DFT results

With DD-RSH-CAM, we obtain for ThO2 (space group Fm-3m) a theoretical direct band gap of 7.461 eV. As measured, it has a band gap of 5.75 eV.
With MS-PBEl, we obtain for half-Heusler VNiSb (at a pressure of 2.5 GPa) a magnetization M of 0.7 Bohr magnetons per atom.
Calculations on Cl6 Hg1 Na2 Pb1 (space group R3) with PBEsol yield an elastic stiffness coefficient c33 of 34.86 GPa, an elastic stiffness coefficient c44 of 8.69 GPa, a highest Gamma-point phonon wavenumber of the calculated cell of 238.6 cm⁻¹, an isotropic Poisson ratio (VRH) of 0.372, a polycrystalline P-wave velocity of 2.968 km/s and a polycrystalline transverse sound velocity of 1.340 km/s.
With HSE06, we obtain for ordered BaZr0.5Ti0.5S3 (space group Fm-3m) (remark: doubtful: it includes the strain energy of another functional's geometry) an E_form of -1.9 eV atom⁻¹.
With LDA, we obtain for Hf1 Mg1 O6 Y2 (space group R-3) (constrained to the MgLa2HfO6 lattice) a theoretical direct band gap of 4.029 eV.
With PBEsol, we obtain for Mg5 O6 V1 (space group C2/m) an E_form of -2.6 eV atom⁻¹.
Calculations on As3 Li1 Ti2 (space group P-4m2) with HSE06 yield a bulk modulus B of 109 GPa.
Calculations on TiRh3 (space group Pm-3m) (+3% uniaxial strain along [111]) with r2SCAN (remark: without LO-TO splitting) yield a highest optical phonon frequency at Γ of 232 cm⁻¹.
With optB88-vdW, we obtain for zinc-blende magnesium telluride a volume per atom of 35 Å³/atom. Experiment gives MgTe (P63mc) a volume of 32.42 Å³/atom (diffraction).
With HISS, we obtain for Nb1 W3 (space group P4/mmm) (remark: without LO-TO splitting) a highest optical phonon frequency at Γ of 279 cm⁻¹.
With B3PW91, we obtain for Cl1 La1 Te1 (space group Pmmn) a theoretical band gap E_g of 3.1 eV.
With r2SCAN+rVV10, we obtain for ilmenite-type CuVO3 (space group R-3) an E_form of -2.0 eV atom⁻¹.
Calculations on Br5 Ca1 Cl1 Mn1 (space group P1) with PBEsol+DMFT yield a theoretical band gap E_g of 1.2 eV.
Calculations on Cl8 Hf1 Th1 (space group I-4m2) ((110) in-plane biaxial strain of +1.5%) with HSE06+BSE (remark: doubtful) yield a ground-state direct-exciton binding energy of 0.851 eV, an energy of the first bright exciton of 4.133 eV and a refractive index at 589 nm including excitonic effects of 2.161.
With LDA, we obtain for Ag3RhCu6 (space group Pm) an electronic DOS in a window of about ±0.4 eV centered on the Fermi energy of 0.424 states/eV per atom and a maximum local spin moment of 0.003 μB.
Calculations on Cd1 Pd1 Rh1 Zn1 (space group F-43m) with PET-MAD-S 1.6 (machine-learned potential) yield a bulk modulus B of 143 GPa.
Calculations on Ti4S5Te3 (space group P3m1) with optB88-vdW yield an electronic DOS in a window of about ±0.4 eV centered on the Fermi energy of 0.570 states/eV per atom.
With r2SCAN, we obtain for ordered Ba2CuAs0.5P0.5 (space group P2/m) a volumetric mass density of 4.321 g/cc, an average nearest-neighbor distance of 3.279 Å, a lattice parameter along the a axis of 8.147 Å, a lattice parameter b of 4.756 Å, a unit cell dimension c of 8.241 Å and a β (conventional cell) of 109.7 °.
Calculations on lanthanum oxyselenide (La2O2Se) (space group P-3m1) (at a pressure of 1 GPa) with HSEsol yield a theoretical direct band gap of 3.564 eV.
With PBEsol, we obtain for CuAl2-type iron digermanide (-1.6% [001] uniaxial strain) a volume per atom of 14 Å³/atom.
With HSE06, we obtain for Hf2Ta2Al3 (space group P6/mmm) an E_form of -0.3 eV atom⁻¹.
With HSE06, we obtain for Ga1 Mg3 O1 (space group Pm-3m) an electronic DOS in a window of about ±0.2 eV centered on the Fermi energy of 0.242 states/eV per atom.
With r2SCAN+rVV10, we obtain for Pt1 Te5 (space group Cmmm) (at a pressure of 3 GPa) a lowest ω_opt(Γ) (< 0 if imaginary) of 32.81 cm⁻¹.
With PBEsol, we obtain for O12 Pb1 Sr4 Zr3 (space group Im-3m) an isotropic Poisson ratio (VRH) of 0.271, a polycrystalline P-wave velocity of 6.708 km/s, a polycrystalline transverse sound velocity of 3.760 km/s and an elastic Debye temperature θ_D of 513.4 K.